Computed values

With PBEsol, we obtain for Au$_{2}$CoSn in C2/m (at p = 0.5 GPa) an a of 4.463 angstrom, a lattice parameter b of 4.468 angstrom, a cell parameter along the c axis of 6.893 angstrom, a crystal density of 13.81 g/cm³, an average nearest-neighbor distance of 2.741 angstrom and a Co-site bond length averaged over the 8 nearest neighbours of 2.655 angstrom. With PBE, we obtain for BrClCs$_{2}$ in P4/mmm ((001) in-plane biaxial strain of +3.6%, no out-of-plane cell relaxation) a calculated lowest direct band-gap energy E$_{dir}$ of 4.630 eV. With PBE0, we obtain for PdP2 in C2/c a calculated band gap of 1.50 eV. Experiment gives PdP2 (C2/c) a band gap of 0.65 eV. With HSE06@PBE, we obtain for MgZnO2 in P4mm a calculated band gap of 3.79 eV. Measurements on Mg0.5Zn0.5O (alloy) find a band gap of 4.5 eV (film, metastable solid solution). Calculations on GeSi in Iba2 with rSCAN yield a density of states within about 0.2 eV of the Fermi energy of 0.075 states/eV per atom. Calculations on wurtzite boron phosphide with MACE-MPA-0+D3(BJ) (machine-learned potential) yield a bulk modulus of 149 GPa. Experimentally, BP (zinc blende, F-43m) has a bulk modulus of 173 GPa (elastic measurements). Calculations on Al$_{2}$As$_{3}$In$_{4}$P$_{3}$ in Pmm2 (ε$_{biax}$ = -2% in the (001) plane) with PBE yield a cell volume per atom of 25.4 Å³ per atom. Calculations on AlInN$_{10}$Sc$_{8}$ in R$\bar{3}$m with PET-OMAD-S (machine-learned potential) yield a C$_{44}$ of 122.1 GPa, an isotropic Poisson ratio (VRH) of 0.212, a longitudinal wave velocity of the polycrystalline aggregate of 8.816 km s⁻¹, a transverse wave speed c$_{T}$ in a polycrystalline solid of 5.328 km s⁻¹ and an elastic Debye temperature θ$_{D}$ of 788.6 K. With revPBE, we obtain for CrMoSi$_{2}$ in P2$_{1}$ (ε$_{biax}$ = -0.8% in the (001) plane) (remark: doubtful) a magnetic moment of 0.17 Bohr magnetons per atom. With MACE-MPA-0+D3(BJ) (machine-learned potential), we obtain for Mo$_{2}$Se$_{3}$Te in P3m1 (uniaxially strained by -1.5% along [11$\bar{2}$0]) a frequency of the lowest Γ-point optical mode (negative values denote imaginary frequencies) of 20.43 1/cm. Calculations on Bi$_{8}$Te$_{9}$ in R$\bar{3}$m with vdW-DF-C09 yield a calculated band gap of 0.00 eV. With PBE, we obtain for antifluorite potassium hexabromorhenate ((111) in-plane biaxial strain of +2%, no out-of-plane cell relaxation) (remark: not the ground state) a highest spin magnetic moment among all atomic sites of 1.943 μ_B, a strain-induced change in total energy of 1.892 meV/atom and a mean in-plane stress (negative in compression) of 0.421 GPa. With PET-MAD-S 1.6 (machine-learned potential), we obtain for Cd$_{3}$MgS$_{3}$Se in Pm a bulk modulus of 57 GPa. With r2SCAN, we obtain for Si$_{6}$TaTiV in P2 ((001) in-plane biaxial strain of -3%, no out-of-plane cell relaxation) a density of states within about 0.2 eV of the Fermi energy of 0.248 states/eV per atom, a strain-induced change in total energy of 40.69 meV/atom and a mean in-plane stress (negative in compression) of -16.98 GPa. Calculations on Ga$_{2}$InN$_{3}$ in Cm (ε$_{biax}$ = +2% in the (100) plane) with PBE0@PBE yield a calculated lowest direct band-gap energy E$_{dir}$ of 1.924 eV. With PBEsol, we obtain for Mo$_{3}$W in Cmmm (uniaxially strained by -1.5% along [010]) a frequency of the lowest Γ-point optical mode (negative values denote imaginary frequencies) of 100.7 1/cm. With LDA, we obtain for GeSi$_{7}$ in P3m1 a calculated lowest direct band-gap energy E$_{dir}$ of 0.981 eV. Calculations on CoAgAl2 in P4/mmm (on the lattice of CoCuAl2) with PBE yield a density of states within about 0.2 eV of the Fermi energy of 0.361 states/eV per atom, an average electron speed at the Fermi level of 6.076 10⁵ m/s, a spin polarization near the Fermi level of -10.27 % and a highest spin magnetic moment among all atomic sites of 0.518 μ_B. With AM05, we obtain for nickel in Fm$\bar{3}$m a cell volume per atom of 10.3 Å³ per atom. In experiments on Ni (Fm-3m), the volume is 10.94 Å³/atom (293 K, diffraction). With PBE, we obtain for Zn2GaAl3O8 in Cm (on the lattice of Zn2InAl3O8) a calculated band gap of 1.99 eV. With MACE-MPA-0 (machine-learned potential), we obtain for FeMnNi$_{6}$ in Cmmm a bulk modulus of 200 GPa. With PET-MAD-S 1.6 (machine-learned potential), we obtain for Ge$_{3}$Si in P$\bar{6}$m2 a cell volume per atom of 22.2 Å³ per atom. Calculations on MgTiO3 in I4/mcm with LDA yield a conduction-band effective mass of 0.75 m0. With PET-OMat-S (machine-learned potential), we obtain for Ge$_{2}$Ru$_{2}$Th in I4/mmm (uniaxially strained by +1.6% along [110]) a cell volume per atom of 18.6 Å³ per atom.